Within PBEsol, NbTaCN in No. 44 is found to have an intrinsic resistivity at 300 K of 38.1 micro-ohm cm.
Within r2SCAN, K$_3$HCl$_2$ in No. 164 (remark: without LO-TO splitting) is found to have an ω$_{max}$(Γ) of 630 1/cm.
SnPtTa$_6$ in No. 200 was studied in r2SCAN (remark: doubtful: the average over energy may be far from the value at the Fermi level itself, and can even change the other way), where its near-Fermi-level density of states (DOS, window half-width ≈ 0.2 eV) equals 1.306 states/eV per atom.
Within MS-B86bl, K$_2$Cs$_2$OBr$_2$ in No. 139 is found to have an average electron effective mass of 0.43 m0.
alpha-iron disilicide was studied in PBEsol, where its volume per atom equals 12.2 Å³ per atom. In the lab, FeSi2 (P4/mmm) shows a volume of 12.47 Å³/atom (diffraction).
Within r2SCAN, Mn$_4$Ce$_4$SiGe$_3$ in No. 107 is found to have a volume per atom of 19.1 Å³ per atom.
Within OFR2, GaNi$_2$Co in No. 123 (-3% [001] uniaxial strain) is found to have a volume per atom of 11.0 Å³ per atom.
Within vdW-DF-C09, Ta3V in Cmcm is found to have a near-Fermi-level density of states (DOS, window half-width ≈ 0.2 eV) of 1.418 states/eV per atom.
Al$_4$GaInAs$_6$ in No. 156 was studied in evGW@r2SCAN, where its theoretical electronic band gap equals 1.67 eV.
Within HSE06, Al$_2$InAsPSb in No. 5 is found to have a heat of formation of -0.42 eV per atom.
Within PBEsol, PdCsO$_6$Cl in No. 149 is found to have an elastic constant C$_{33}$ of 71.18 GPa, an elastic constant C$_{44}$ of 11.99 GPa, a Poisson's ratio ν$_H$ in the Hill approximation of 0.309, a longitudinal wave velocity of the polycrystalline aggregate of 4.649 km/s, a S-wave velocity of the polycrystalline material of 2.443 km/s and a Debye temperature from elastic constants of 328.3 K.
Within HSE06, antifluorite lithium telluride (-1.5% biaxial strain parallel to (001), zero out-of-plane strain) is found to have a theoretical direct gap E$_g$,dir of 4.160 eV, an energy relative to the unstrained structure of 2.159 meV atom⁻¹ and a mean biaxial stress (tension positive) of -1.047 GPa.
Within PBEsol, AlGa$_3$Sr$_2$ in No. 8 is found to have an intrinsic resistivity at 300 K of 30.3 micro-ohm cm.
Within MACE-MPA-0 (machine-learned potential), WScO$_4$ in No. 65 (remark: doubtful: it relaxed to a cell whose proportions differ from the given one's by over 8%) is found to have a volume per atom of 12.3 Å³ per atom.
Within HSE06, CuMo in No. 51 (fixed MoPt cell) is found to have a near-Fermi-level density of states (DOS, window half-width ≈ 0.2 eV) of 0.564 states/eV per atom and an average electron speed at the Fermi level of 4.846 10⁵ m/s.
Within LDA, Au$_8$CrZr in No. 83 (remark: doubtful: it includes the strain energy of another functional's geometry) is found to have a heat of formation of -0.16 eV per atom.